We ran vdW-DF-C09 on an atomically thin sheet of rhombohedral GeSe (thickness of 2 layers) (remark: doubtful) and found that its IP is 5.53 eV. As measured, GeSe (orthorhombic (GeS-type, Pnma)) has an ionisation energy of 5.47 eV (photoemission).
We ran DFT-LDA on the (100) surface of Li3PS2Se2 (P-421m) (12.3 Å film) and found that its IP is 5.90 eV.
When the (010) surface of CaF₂ (Pmc2₁) (16.7 Å thick layer) is calculated with DFT (PBEsol), the IP is 7.71 eV. Measurements on CaF2 (Fm-3m) find an ionisation energy of 11.96 eV (printed as work function, counted from valence band top).
We ran DFT (PBEsol) on an atomically thin sheet of PbSe (Cmcm) (thickness of 2 layers) and found that its IP is 4.49 eV.
We ran HSE06 hybrid DFT on an atomically thin sheet of AgInI₄ (P2/m) (thickness 1 layer) and found that its IP is 6.30 eV.
When a sheet of GeBiSbTe4 (R3m) (1 layer) is calculated with r2SCAN meta-GGA (remark: doubtful), the IP is 5.23 eV.
We ran DFT (PBEsol) on the (100) surface of MgHg₄Te₅ (I-4m2) (9.2 Å thick layer) and found that its IP is 5.05 eV.
We ran r²SCAN+rVV10 on an atomically thin sheet of SnBiSbTe₄ (C2/m) (thickness 1 layer) (remark: doubtful) and found that its IP is 5.04 eV.
We ran PBEsol+D3 on an atomically thin sheet of GaSe and found that its IP is 5.77 eV.
When the (11-20) surface of ScCdInO₄ (R3m) (6.8 Å thick layer) is calculated with DFT (PBE), the IP is 5.35 eV.
When the (11-20) surface of Hg₂SSe (P3m1) (8.5 Å thick layer) is calculated with DFT (PBEsol), the IP is 5.57 eV.
When the (11-20) surface of GaP (R-3m) (3.9 Å film) is calculated with PBE+D3(BJ), the IP is 5.04 eV. Measurements on GaP (F-43m) find an ionisation energy of 5.83 eV (photothreshold).
When the (100) surface of RbAuO₂ (Cmcm) (7.1 Å thick layer) is calculated with DFT (PBEsol), the IP is 3.74 eV.
We ran DFT (PBEsol) on the (11-20) surface of MgCdZn₂S₄ (P3m1) (5.9 Å thick layer) and found that its IP is 6.12 eV.
When the (110) surface of SnGe (F-43m) (4.4 Å film, hydrogen-capped) is calculated with RPBE, the IP is 4.85 eV.
We ran r2SCAN meta-GGA on the (11-20) surface of Al2CS (R3m) (3.5 Å film) and found that its IP is 5.01 eV.
We ran HSE06@PBE on the (111) surface of Li₂O (Fm-3m) (8.0 Å thick layer) and found that its IP is 5.21 eV.
When the (010) surface of monoclinic KO3Cl (P21/m) (8.4 Å film) is calculated with r2SCAN meta-GGA, the IP is 6.86 eV.
When an atomically thin sheet of AlSe is calculated with LAK, the IP is 6.18 eV.
When the (11-20) surface of GeSiCSn (P3m1) (3.7 Å thick layer) is calculated with DFT (PBEsol), the IP is 4.82 eV.
When the (11-20) surface of CdSnSeTe (R3m) (6.4 Å thick layer) is calculated with DFT (PBEsol), the IP is 4.87 eV.
We ran DFT (PBEsol) on the (11-20) surface of Si₃Ge₂Sn (P3m1) (H-passivated thin film, t = 8.1 Å) and found that its IP is 4.55 eV.
We ran DFT-LDA on a neutral Te vacancy (site 5 of 6) in a sheet of BiSb3Te6 (20-atom cell) (remark: doubtful) and found that its IP is 4.98 eV.
When an atomically thin sheet of In₂Ga₂SSe₃ (Cm) (thickness 1 layer) is calculated with HSE06@PBE (remark: doubtful), the IP is 6.61 eV.